First-principles data

Crystal  Symmetry  Case  Functional  Result  experimental value
In$_2$Ga$_2$BAs$_5$  #160  (0001) in-plane biaxial strain of -4.5%  r2SCAN  lattice parameter a 3.841 Å; lattice parameter c 50.90 Å; D$_{calc}$ 5.780 g/cm^3; average nearest-neighbor distance ⟨d$_{NN}$⟩ 2.345 Å; d$_{min}$(As–first shell) 2.055 Å; first-shell As bond distance (max.) 2.627 Å  -
KZrS$_2$  #166  -  r2SCAN  lattice parameter a 3.745 Å; lattice parameter c 22.25 Å; D$_{calc}$ 3.584 g/cm^3; average nearest-neighbor distance ⟨d$_{NN}$⟩ 2.745 Å  a = 3.718, c = 22.2 Å (Ia (α-NaFeO2 type), X-ray powder diffraction)
Sr3MgFe2O9  P-3m1  -  r2SCAN  lattice parameter a 5.417 Å; lattice parameter c 6.662 Å; D$_{calc}$ 5.325 g/cm^3; average nearest-neighbor distance ⟨d$_{NN}$⟩ 2.014 Å; d$_{min}$(Fe–first shell) 1.791 Å; first-shell Fe bond distance (max.) 1.940 Å  -
Pb$_3$Mg$_2$Se$_5$  #166  (11-20) in-plane biaxial strain of +1%  HSE06  lattice parameter a 4.167 Å; lattice parameter c 52.25 Å; D$_{calc}$ 6.818 g/cm^3; average nearest-neighbor distance ⟨d$_{NN}$⟩ 2.921 Å; d$_{min}$(Se–first shell) 2.791 Å; first-shell Se bond distance (max.) 3.082 Å  -
SrCaMg4Al4N8  P1  +0.75% biaxial strain in the (001) plane  HSE06  lattice parameter a 6.028 Å; unit-cell edge length b 6.038 Å; lattice parameter c 6.554 Å; D$_{calc}$ 3.355 g/cm^3; average nearest-neighbor distance ⟨d$_{NN}$⟩ 2.004 Å; d$_{min}$(Sr–first shell) 2.663 Å  -
C$_8$H$_5$ClN$_4$  #2  at a pressure of 3 GPa  r²SCAN+D3(BJ)  lattice parameter a 3.435 Å; unit-cell edge length b 9.452 Å; lattice parameter c 10.88 Å; D$_{calc}$ 1.908 g/cm^3; average nearest-neighbor distance ⟨d$_{NN}$⟩ 1.215 Å; d$_{min}$(N–first shell) 1.319 Å  C8H5ClN4 (P-1): a = 3.755, b = 10.098, c = 11.314 Å (187 K, X-ray diffraction, on the paper's own axes)
CrRuIrGa  #160  +1% uniaxial deformation along [1-100]  r2SCAN  lattice parameter a 4.269 Å; lattice parameter c 10.35 Å; D$_{calc}$ 12.74 g/cm^3; average nearest-neighbor distance ⟨d$_{NN}$⟩ 2.587 Å; d$_{min}$(Ru–first shell) 2.587 Å; first-shell Ru bond distance (max.) 2.619 Å  -
Ti3MoCo2Si3  Amm2  -1% biaxial strain in the (001) plane  r2SCAN  lattice parameter a 3.412 Å; unit-cell edge length b 10.66 Å; lattice parameter c 6.587 Å; D$_{calc}$ 6.124 g/cm^3; average nearest-neighbor distance ⟨d$_{NN}$⟩ 2.399 Å; d$_{min}$(Co–first shell) 2.262 Å  -
CuNi4Al5  P3m1  at 2 GPa  r2SCAN  lattice parameter a 2.703 Å; lattice parameter c 19.76 Å; D$_{calc}$ 5.753 g/cm^3; average nearest-neighbor distance ⟨d$_{NN}$⟩ 2.431 Å; average of the 12 shortest interatomic distances from the Cu site 2.613 Å  -
SrO$_4$  #15  -  r2SCAN  lattice parameter a 4.906 Å; unit-cell edge length b 7.957 Å; lattice parameter c 6.362 Å; D$_{calc}$ 4.063 g/cm^3; average nearest-neighbor distance ⟨d$_{NN}$⟩ 1.585 Å; conventional-cell β 93.52 deg  -
FeCoPt$_2$Ni$_2$  #187  at a pressure of 6 GPa  PBEsol  lattice parameter a 4.024 Å; lattice parameter c 5.152 Å; D$_{calc}$ 14.30 g/cm^3; average nearest-neighbor distance ⟨d$_{NN}$⟩ 2.404 Å; d$_{min}$(Ni–first shell) 2.323 Å; first-shell Ni bond distance (max.) 2.659 Å  -
ordered Ba$_{0.5}$Sr$_{0.5}$Te  #123  -  r2SCAN  lattice parameter a 4.880 Å; lattice parameter c 6.901 Å; D$_{calc}$ 4.851 g/cm^3; average nearest-neighbor distance ⟨d$_{NN}$⟩ 3.450 Å  -